DFT (r2SCAN) run on Fe1 Li1 Nb1 Sn1 (space group F-43m, no. 216), -0.5% biaxial strain parallel to (001) finished: V/N = 14.2 Å³ per atom
PBEsol+DMFT run on D019 Fe3Ga, -2% biaxial strain parallel to (0001) finished: largest local d moment surviving at long times in the paramagnet = 1.370 μ_B, largest instantaneous d-shell moment m_inst = 2.133 μ_B, quasi-particle mass in units of the bare band mass = 3.503
DFT (r2SCAN) run on Al2 Co2 Fe1 Ir1 Ti2 (space group P-4m2, no. 115) (remark: doubtful) finished: net magnetization = 0.12 Bohr magnetons per atom
hybrid DFT (HSE06) run on As2 Be1 (space group P21/c, no. 14), pressurized to 5 GPa finished: V/N = 18.0 Å³ per atom
PET-MAD-S 1.6 (machine-learned potential) run on SnGeSc4Se8 (space group R3m) finished: V/N = 26.7 Å³ per atom
hybrid DFT (HSE06) run on titanite-type CaSi2O5 finished: enthalpy of formation = -3.01 eV/atom [measured: CaSi2O5 (P-1): formation enthalpy = -2483 kJ/mol (by high-temperature oxide melt calorimetry)]
DFT (r2SCAN) run on Co2 Mn1 Ni1 (space group I-4m2, no. 119), in the WCo2Ni lattice finished: average DOS within approximately ±0.2 eV of the Fermi level = 0.804 states/eV per atom, mean carrier speed at the Fermi energy = 3.117 10⁵ m/s, spin polarization near the Fermi level = -62.80 %, maximum local spin moment = 3.567 μ_B
WC run on Ba2 Co1 O6 Os1 (space group P4/mmm, no. 123), ordering with P4/mmm symmetry, 67% of pairs unlike finished: calculated VBM–CBM gap = 0.00 eV
GAM run on Fe3 O3 S2 Sr2 (space group Pbam, no. 55) finished: calculated VBM–CBM gap = 0.00 eV
PET-OMat-S (machine-learned potential) run on Cu2 Ni3 Sn2 (space group Cm, no. 8), shear strain of +3% between the [100] and [010] directions finished: total energy per atom referenced to zero strain = 1.015 meV atom⁻¹, shearing stress (τ) = 0.678 GPa
DFT (LDA) run on CsCl-type TiIr, pressurized to 12 GPa finished: average DOS within approximately ±0.2 eV of the Fermi level = 1.675 states/eV per atom
vdW-DF2 run on Cu2 Ni2 Sn3 (space group Amm2, no. 38) finished: V/N = 19.9 Å³ per atom
SevenNet-l3i5 (machine-learned potential) run on Pd3 Rh5 Ta1 (space group Imm2, no. 44) finished: bulk elastic modulus = 225 GPa
r2SCAN+rVV10 run on L1₁-ordered PtCu, uniaxially strained by -1.5% along [11-20], zero transverse strain finished: average DOS within approximately ±0.2 eV of the Fermi level = 0.383 states/eV per atom, mean carrier speed at the Fermi energy = 8.182 10⁵ m/s
DFT (r2SCAN) run on Cd2 Hg3 Te5 (space group R3m, no. 160) finished: lattice constant a = 4.650 Å, unit cell dimension c = 56.80 Å, mass per unit volume = 6.859 g/cc, average nearest-neighbor distance ⟨dNN⟩ = 2.843 Å
mTASK run on HfZrMoTiO8 (space group P222), +1.6% uniaxial strain along [010] finished: maximum local spin moment = 1.772 μ_B
DFT-PBEsol run on FeSi-type RuSi, uniaxially strained by +0.8% along [110] finished: V/N = 12.9 Å³ per atom
DFT (r2SCAN) run on CuAsN2 (space group Fdd2), I-4 order finished: lattice constant a = 6.512 Å, unit-cell edge length b = 6.512 Å, unit cell dimension c = 8.413 Å, mass per unit volume = 6.199 g/cc, average nearest-neighbor distance ⟨dNN⟩ = 1.882 Å
r2SCAN-L run on CaWF6 (space group Fm-3m) finished: average DOS within approximately ±0.2 eV of the Fermi level = 1.897 states/eV per atom
HISS run on Ru4 Ti1 W3 (space group I4/mmm, no. 139) finished: average DOS within approximately ±0.2 eV of the Fermi level = 0.278 states/eV per atom, Voigt–Reuss–Hill shear modulus = 145.1 GPa, Hill-averaged Young's modulus = 378.8 GPa, second-order elastic constant C11 = 496.0 GPa, second-order elastic constant C12 = 264.1 GPa, second-order elastic constant C13 = 219.3 GPa
DFT (r2SCAN) run on Fe3 Pd5 (space group Cmmm, no. 65), treated as non-magnetic finished: lattice constant a = 7.509 Å, unit-cell edge length b = 7.590 Å, unit cell dimension c = 3.707 Å, mass per unit volume = 11.00 g/cc, average nearest-neighbor distance ⟨dNN⟩ = 2.583 Å
DFT-PBEsol run on Al2 Ga3 P4 Sb1 (space group R3m, no. 160), -2.25% biaxial strain parallel to (11-20) finished: reflectance at 589 nm = 36.14 %, n at 589 nm = 3.994, imaginary refractive index (589 nm) = 0.279, n at 193 nm = 1.188, imaginary refractive index (193 nm) = 2.737
DFT-PBEsol run on Ir1 Mo1 (space group R-3m, no. 166) finished: V/N = 14.6 Å³ per atom [measured: Ir1 Mo1 (Pmma): volume = 14.64 Å³/atom (diffraction)]
r2SCAN+D3(BJ) run on B2ClBr5 (space group Pm) finished: electron effective mass = 2.04 m_0
DD-r2SCANH run on beta-SrGeP2O8, -2.4% biaxial strain parallel to (001) finished: calculated min. direct gap = 8.953 eV, median energy of optical excitations = 17.08 eV
DFT (r2SCAN) run on Ge2 Hf1 Ni2 Si2 Zr3 (space group Cm, no. 8), pressurized to 10 GPa finished: V/N = 15.4 Å³ per atom
r2SCAN+D3(BJ) run on C28H12F4N4O2S2 (space group P-1, no. 2), pressurized to 1 GPa finished: largest N–ligand distance in the first coordination shell = 1.157 Å
HSE12s run on V11Mo (space group Immm) (remark: doubtful: it relaxed to a cell whose proportions differ from the given one's by over 8%) finished: calculated VBM–CBM gap = 0.00 eV
M06-SX run on Hf1 S6 Sn1 W1 (space group P3m1, no. 156) finished: calculated VBM–CBM gap = 0.00 eV
PBE0-1/3 run on Cd1 Mg1 S1 Se2 Zn1 (space group P1, no. 1) finished: calculated VBM–CBM gap = 3.71 eV
r2SCAN-L run on Ge1 P2 Pb1 (space group I-42d, no. 122) finished: calculated min. direct gap = 0.294 eV
DFT-PBEsol run on Ge2 O8 Ta1 Y1 (space group I-4m2, no. 119) (remark: doubtful) finished: electron effective mass = 0.45 m_0